First-principles data

formula & space group & system & theory & remark & E_f [eV/atom] & experiment \\
\hline
Al₆FeGe₂ & P-62m & - & DFT (PBEsol) & - & -0.15 & - \\
ordered LaIn₀.₅Ga₀.₅O₃ & C2/m & - & HSE06 hybrid DFT & - & -2.72 & - \\
InSb₂Te₄ & R-3m & two-dimensional crystal, 1 monolayer & HSE06+D3(BJ) & doubtful: it includes the strain energy of another functional's geometry & -0.06 & - \\
ordered Hf₀.₅Ti₀.₅Se₁.₅Te₀.₅ & Pm & - & r2SCAN+D3(BJ) & - & -1.28 & - \\
C₃Hf₂SiW₂ & P6₃/mmc & - & HSE06 hybrid DFT & - & -0.32 & - \\
HfP₄Sb₄ScZr₆ & Cm & - & r2SCAN meta-GGA & - & -1.28 & - \\
Y2NiSi2 & C2/m & - & PET-OMat-S (machine-learned potential) & - & -0.84 & - \\
GeHf₆Sn₂ & P-62m & - & TM & - & -0.59 & - \\
CuIn & P6/mmm & - & BEEF-vdW & doubtful: it includes the strain energy of another functional's geometry & 0.05 & - \\
Bi₂O₅Rb₂ & P1 & - & r2SCAN meta-GGA & doubtful: a reported test of magnetic order or of stability may not show what is said of it & -1.33 & - \\
CMo₂ & I4/mcm & - & r2SCAN meta-GGA & - & 0.19 & CMo2 (phase not stated): formation enthalpy = -10.9 kcal/mol (298 K) \\
Ru₅Sc₄Zr & P4/mmm & - & AM05 & doubtful: it includes the strain energy of another functional's geometry & -0.52 & - \\
AgSbSn₂ & R-3m & - & PET-OMat-S (machine-learned potential) & - & 0.05 & - \\
La3Ga6SiGe5 & R3 & - & BEEF-vdW & doubtful: it includes the strain energy of another functional's geometry & -0.40 & - \\
CaCs₄F₅ & I4/m & - & HSE06 hybrid DFT & doubtful: it includes the strain energy of another functional's geometry & -2.82 & - \\
Hf₃Se₄Te₂ & C2/m & - & r2SCAN meta-GGA & doubtful: it includes the strain energy of another functional's geometry & -1.36 & - \\
MnTa₅ & Cmmm & - & DFT (PBEsol) & - & -0.02 & - \\
ordered CsAu₂As₀.₅P₀.₅ & Amm2 & - & TPSS & - & -0.29 & - \\
AlB2AsPSb & Cm & - & r2SCAN meta-GGA & - & -0.01 & - \\
Ir₃Mn & Pm-3m & - & r2SCAN meta-GGA & - & -0.22 & - \\
In4AlP4As & I-4m2 & - & HSE06 hybrid DFT & doubtful: it includes the strain energy of another functional's geometry & -0.41 & - \\
Ag₂AuSn₄ & C2/m & - & SevenNet-0 (machine-learned potential) & doubtful: it relaxed to a cell whose proportions differ from the given one's by over 8% & -0.09 & - \\
MgCdCu2O4 & Cmmm & - & SOGGA & doubtful: the cell's symmetry or starting geometry may have kept it from a lower structure & -1.12 & - \\
La2Sb & I4/mmm & - & PET-MAD-S 1.6 (machine-learned potential) & - & -1.06 & formation enthalpy = -293.8 kJ/mol (300 K, direct-reaction isoperibol calorimetry) \\